First-principles data

At the DFT-r2SCAN level, Mn4Al5 in C2/m, no. 12 shows a net magnetic moment of 0.00 μB/atom.

At the DFT-r2SCAN level, the (11-20) surface of Ta2Ni3Ga in P63/mmc shows a work function of 4.61 eV.

According to r2SCAN+rVV10, KCu2Cl3 in Immm, no. 71 has a shear modulus of 11.4 GPa and a Young's modulus of 30.8 GPa.

At the DFT-r2SCAN level, SnIrTe in P2_1/c, no. 14 shows a shear modulus of 71 GPa and a Young's modulus of 176 GPa.

At the r2SCAN+DMFT at 600 K with a fixed double counting level, Mn5Co6Ge in Immm, no. 71 (double counting: fixed, kelvin: 600) shows a magnetic ions' share of the states at the poorer edge of the gap by DMFT, taken as 0 if there is no gap or a wide band sets it of 0.00 %.

At the r2SCAN+rVV10 level, Bi16O25 in I-42m, no. 121 shows a largest atomic moment of 0.49 μB, a magnetisation of 0.04 T and a lead of parallel spins over the best other order of 4 meV per magnetic atom.

According to DFT-r2SCAN, La2Hf2O7 in Ama2, no. 40 has a net magnetic moment of 0.00 μB/atom.

At the DFT-r2SCAN level, Li6NBr3 in P2_1/c, no. 14 shows a bulk modulus of 26 GPa.

At the r2SCAN+rVV10 level, Bi4GeTe7 in P-3m1, no. 164 shows a formation energy of -0.23 eV/atom. In experiments on it, the formation enthalpy is -231.7 kJ/mol, or -0.2001 eV/atom (powder, 298 K, EMF of concentration cells).

At the DFT-r2SCAN level, the (112) surface of TaMn2B4 in Immm shows a work function of 4.65 eV.

At the r2SCAN+rVV10 level, Ba2NiZn in R3m, no. 160 shows a barrier to sliding of 0.65 meV/Å² and a barrier to sliding, at the harder gap if there are two of 0.65 meV/Å².

At the DFT-PBEsol level, the (010) surface of MnCoCuGe2 in Pmma, no. 51 shows a surface energy of 1.61 J/m2.

At the DFT-r2SCAN level, the (110) surface of LiZnN in F-43m shows a surface energy of 1.17 J/m2.

According to r2SCAN+rVV10, the (100) surface of In2AsP in P-4m2, no. 115 has a surface energy of 0.76 J/m2.

At the DFT-r2SCAN level, the (30-1) surface of Mn3Pd7 in C2/m, no. 12 shows a work function of 4.58 eV.

At the r2SCAN+rVV10 level, Ba2Bi2O5 in P2_1/c, no. 14 shows a shear modulus of 27 GPa and a Young's modulus of 69 GPa.

According to PBEsol+DMFT at 600 K, NaBaNb2O6 in P4/mmm, no. 123 has a magnetic ions' share of the states at the poorer edge of the gap by DMFT, taken as 0 if there is no gap or a wide band sets it of 0.00 %.

At the DFT-r2SCAN level, MgGa2GeN4 in I-42m, no. 121 shows a bulk modulus of 181 GPa.

According to DFT-r2SCAN, elpasolite K2NaAlF6 has a formation energy of -3.47 eV/atom.

According to optB86b-vdW, ScInTe3 in P3m1, no. 156 has a volume of 33.1 Å³/atom.

According to DFT-r2SCAN, TiNiH3 in Cmcm, no. 63 has a formation energy of -0.35 eV/atom.

At the DFT-r2SCAN level, γ-P3N5 shows a density of 3.61 g/cm³, an energy above competing phases of 88 meV/atom and a cohesive energy of 4.60 eV/atom. When it is measured, the density is 3.65 g/cm³ (γ).

At the DFT-r2SCAN level, Ti6PtIn in Pm-3, no. 200 shows a volume of 16.9 Å³/atom.

At the DFT-r2SCAN level, MnSn2O6 in P4_2/mnm, no. 136 shows a density of 6.45 g/cm³, an energy above competing phases of 44 meV/atom and a cohesive energy of 4.85 eV/atom.